Simulation summary

PBE gives Li2F (P-3m1, No. 164) (under uniaxial strain of -1.6% in the [11-20] direction) a volume of 12.1 Å³ per atom. PBE predicts that VSeO5 (Pnma, No. 62) (remark: doubtful) has a density of states within about 0.4 eV of the Fermi level of 0.192 states/eV per atom and a spin polarisation near the Fermi level of 88.85 %. PBE predicts that Ni20Ta3B6 (Fm-3m, No. 225) has a volume of 10.2 Å³ per atom. r2SCAN gives NiLiAsO4 (Pnma, No. 62) a magnetic moment of 0.00 μB per atom. PBE gives CsAu3O2 (P-3m1) (on the lattice of CsAg3O2) a computed band gap of 1.38 eV. PBEsol predicts that InGaN2 (P3m1) (+1.5% uniaxial strain along [1-100]) (remark: doubtful: the gap is so narrow that the bands may be inverted) has a hole mass (harmonic mean over directions) of 0.125 m_e. PBE predicts that Mn2AlSb (P21) (+1% uniaxial strain along [001]) has a lattice constant a of 4.924 Å, a lattice constant b of 4.981 Å, a lattice constant c of 4.993 Å, a density of 7.015 g/cm³, a mean distance to the nearest neighbour of 2.541 Å and a shortest distance from Al to its first shell of neighbours of 2.522 Å. PBEsol+D3(BJ) predicts that Zn6MgO7 (R3m, No. 160) (remark: doubtful: it includes the strain energy of another functional's geometry) has a formation energy of -1.66 eV per atom. PBE predicts that PdPtV6 (P4/mmm, No. 123) (+0.5% isotropic strain within the (001) plane) has a volume of 13.9 Å³ per atom. r²SCAN+rVV10 predicts that Re2WTiTe8 (Pm) (at 1 GPa) has a density of states within about 0.4 eV of the Fermi level of 0.399 states/eV per atom. MACE-MPA-0 (machine-learned potential) predicts that InBN2 (Cm) (+3% uniaxial strain along [010]) has a volume of 12.0 Å³ per atom. LDA gives CdI2-type nickel dioxide (-0.75% isotropic strain within the (0001) plane) a lowest optical phonon at the zone centre (negative if imaginary) of 513.4 cm⁻¹. PBEsol gives Ba2TiSnO6 (Amm2) a volume of 13.4 Å³ per atom. PBE+D3(BJ) predicts that Ga2TeSe (R3m, No. 160) has a lowest optical phonon at the zone centre (negative if imaginary) of 51.00 cm⁻¹. PBEsol gives MnP-type platinum silicide (+1.5% [100] uniaxial strain, lateral dimensions fixed) a mean distance to the nearest neighbour of 2.431 Å, a shortest distance from Si to its first shell of neighbours of 2.431 Å and a longest distance from Si to its first shell of neighbours of 2.885 Å. PBE gives Ga2InScO6 (R3, No. 146) (+2% isotropic strain within the (0001) plane) a strain normal to the (0001) plane of -1.586 %. HSE06@PBE predicts that Zr3Sn3N8 (Imm2, No. 44) has a computed band gap of 2.11 eV. PBEsol predicts that ferroelectric lithium tantalate (+1% [11-20] uniaxial strain, lateral dimensions fixed) (remark: doubtful) has a hole mass (harmonic mean over directions) of 2.198 m_e. PBEsol gives AlCuAs2P2 (C2, No. 5) (-0.5% isotropic strain within the (001) plane) an energy relative to the unstrained cell of 0.516 meV/atom and a mean in-plane stress, positive in tension of -0.869 GPa. PBE gives boron phosphide (F-43m, No. 216) (constrained to the BAs lattice) a shear modulus (Hill average) of 118.8 GPa, a Young's modulus (Hill average) of 233.1 GPa, an elastic constant C11 of 224.8 GPa, an elastic constant C12 of 0.02 GPa and an elastic constant C44 of 123.2 GPa. Experimentally, unstrained BP (F-43m) has a shear modulus of 136 GPa, a Young's modulus of 362 GPa (polycrystal, nanoindentation) and a C44 of 160 GPa (293 K). Experimentally, unstrained BP (cubic, F-43m) has a C11 of 315 GPa (single crystal, 298 K). Experimentally, unstrained BP (zincblende, F-43m) has a C12 of 100 GPa (298 K, Brillouin scattering). PW91 gives MnCoPt3Ni3 (P4mm) a magnetic moment of 1.00 μB per atom. PBE+D2 predicts that InTe (P63/mmc) has a volume of 34.4 Å³ per atom. In experiments on InTe (Fm-3m), the volume is 29.22 Å³/atom (diffraction). PBEsol gives Co3RuSi8 (Cmmm, No. 65) (-1.5% isotropic strain within the (001) plane) a longest distance from Ru to its first shell of neighbours of 2.406 Å and a strain normal to the (001) plane of 1.679 %. optB86b-vdW predicts that L11 CoPt (remark: not the ground state) has a density of states within about 0.4 eV of the Fermi level of 1.558 states/eV per atom and a largest spin moment on one atom of 1.782 μB. Experiment gives CoPt (CuAuI type, P4/mmm) an ordered moment of 1.6 μB (for Co, ordered). PBEsol gives GaAlN2 (P3m1) (-0.5% biaxial strain in the (0001) plane) a volume of 10.8 Å³ per atom. revPBE gives cubic ruthenium diselenide a volume of 18.2 Å³ per atom. In the lab, it shows a volume of 17.42 Å³/atom (diffraction). PBE gives a sheet of WMoS4 (+0.75% uniaxial strain in its plane, at right angles to a shortest lattice vector) an ionization energy of 5.82 eV. PBE+U predicts that W2InCuO8 (P2, No. 3) (remark: doubtful) has an electron effective mass of 2.36 electron masses. PBEsol gives WMo2N3 (C2/m) a volume of 9.8 Å³ per atom. PBE predicts that Ca2PI (R-3m, No. 166) (under uniaxial strain of +1.2% in the [11-20] direction) has a computed band gap of 1.68 eV. PBE predicts that Ni5Pt6Mn (P4/mmm, No. 123) (+1% isotropic strain within the (001) plane) has a strain normal to the (001) plane of -1.320 %. rev-vdW-DF2 gives ReMo2TiTe8 (P-6m2, No. 187) (at a pressure of 2 GPa) a lattice constant a of 3.577 Å, a lattice constant c of 26.89 Å, a density of 8.063 g/cm³, a mean distance to the nearest neighbour of 2.730 Å, a shortest distance from Mo to its first shell of neighbours of 2.733 Å and a longest distance from Mo to its first shell of neighbours of 2.743 Å.